Task: estimate the DFT-PBEsol result for rutile-type ZrO2 (space group P42/mnm).
Answer: atomic volume 12.7 Å3/atom
In experiments on ZrO2 (P21/c), the volume is 11.73 Å³/atom (298 K, diffraction).

Task: estimate the DFT-PBEsol result for Ba2ZrSnO6 (space group P4/mmm).
Answer: atomic volume 14.3 Å3/atom

Q: What does DFT (LDA) give for CuAu-ordered AlGaN2 (space group P-4m2)?
A: The atomic volume is 10.7 Å3/atom.

Task: estimate the PBE+D3(BJ) result for cubic PbCsF3 (space group Pm-3m) (+0.5% [111] uniaxial strain).
Answer: atomic volume 23.4 Å3/atom
Experimentally, unstrained PbCsF3 (Pm-3m) has a volume of 22.12 Å³/atom (diffraction).

Task: estimate the PBE+U result for Sr2InFeO5 (space group Ima2).
Answer: atomic volume 14.7 Å3/atom

Task: estimate the PET-MAD-S 1.6 (machine-learned potential) result for HgMgH3F (space group Amm2).
Answer: atomic volume 12.0 Å3/atom

Task: estimate the DFT-PBE result for C54 NbSi2.
Answer: atomic volume 14.8 Å3/atom
In experiments on NbSi2 (P6222), the volume is 14.60 Å³/atom (diffraction).

Task: estimate the revPBE+D3(BJ) result for CuAu-ordered CuInTe2 (space group P-4m2) (at 2 GPa).
Answer: atomic volume 28.5 Å3/atom
In experiments on CuInTe2 (I-42d) at ambient pressure, the volume is 29.33 Å³/atom (diffraction).

Task: estimate the DFT (LDA) result for HGaO2 (space group P213) (remark: doubtful).
Answer: atomic volume 7.3 Å3/atom
In experiments on HGaO2 (Pnma), the volume is 8.22 Å³/atom (293 K, diffraction).

Q: What does WC give for stishovite (SiO2) (space group P42/mnm)?
A: The atomic volume is 7.9 Å3/atom.
As measured, it has a volume of 7.75 Å³/atom (diffraction).

Q: What does MACE-MPA-0 (machine-learned potential) give for AgZr2 (space group Fd-3m)?
A: The atomic volume is 21.5 Å3/atom.
When AgZr2 (I4/mmm) is measured, the volume is 21.08 Å³/atom (diffraction).

Task: estimate the DFT-r2SCAN result for TaSiC2 (space group Pm) (-0.75% [001] uniaxial strain).
Answer: atomic volume 12.2 Å3/atom

Q: What does DFT-PBE give for GaInN2 (space group R3m)?
A: The atomic volume is 13.9 Å3/atom.

Task: estimate the DFT-PBE result for CdCaPCl (space group Pmm2).
Answer: atomic volume 24.3 Å3/atom

Q: What does DFT-PBEsol give for TiZr2HfN4 (space group C2/m) (-1% [001] uniaxial strain)?
A: The atomic volume is 11.1 Å3/atom.

Task: estimate the SevenNet-0 (machine-learned potential) result for Sn3Se2Te (space group P-3m1) (-1.5% (0001) biaxial strain).
Answer: atomic volume 29.0 Å3/atom

Q: What does RPBE give for Al6AgCo (space group P-6m2)?
A: The atomic volume is 16.5 Å3/atom.

Task: estimate the DFT (LDA) result for CoNiRuTa (space group Pmmm).
Answer: atomic volume 12.4 Å3/atom

Q: What does PET-MAD-S 1.6 (machine-learned potential) give for SnGe3Si12 (space group R3m) (+0.75% (0001) biaxial strain)?
A: The atomic volume is 21.7 Å3/atom.

Q: What does DFT-PBE give for Ti8C5 (space group R-3m) (-0.75% biaxial strain in the (0001) plane)?
A: The atomic volume is 12.3 Å3/atom.

Task: estimate the SevenNet-0 (machine-learned potential) result for Ir2NbHfO8 (space group C2/m).
Answer: atomic volume 11.8 Å3/atom

Q: What does DFT-r2SCAN give for LiYOTe (space group P3m1)?
A: The atomic volume is 21.3 Å3/atom.

Task: estimate the DFT-PBEsol result for FeKSe2 (space group C2/c).
Answer: atomic volume 25.6 Å3/atom

Q: What does PET-MAD-S 1.6 (machine-learned potential) give for PdAuSn8 (space group C222) (+1.6% uniaxial strain along [010])?
A: The atomic volume is 25.0 Å3/atom.

Q: What does DFT-PBEsol give for ScInO3 (space group P63/mmc)?
A: The atomic volume is 12.7 Å3/atom.

Q: What does DFT-PBE give for Al2H (space group R-3m)?
A: The atomic volume is 11.9 Å3/atom.

Task: estimate the SevenNet-l3i5 (machine-learned potential) result for Nb3Sb (space group Pm-3n) (+0.8% biaxial strain in the (001) plane).
Answer: atomic volume 18.9 Å3/atom
In the lab, unstrained Nb3Sb (Pm-3n) shows a volume of 18.19 Å³/atom (diffraction).

Task: estimate the DFT (LDA) result for L11 CuNi.
Answer: atomic volume 10.4 Å3/atom

Q: What does DFT-PBE give for InAlPSb (space group R3m)?
A: The atomic volume is 28.2 Å3/atom.

Task: estimate the DFT-PBEsol result for TlCu2TaS4 (space group Ama2) (-1.2% biaxial strain in the (001) plane).
Answer: atomic volume 21.9 Å3/atom
As measured, unstrained TlCu2TaS4 (Ama2) has a volume of 23.07 Å³/atom (diffraction).

Task: estimate the DFT-PBE result for VMnN (space group I41md) (remark: doubtful).
Answer: atomic volume 10.2 Å3/atom

Q: What does PET-OMat-S (machine-learned potential) give for Si4CGe3 (space group Amm2) (-1.6% [010] uniaxial strain)?
A: The atomic volume is 18.4 Å3/atom.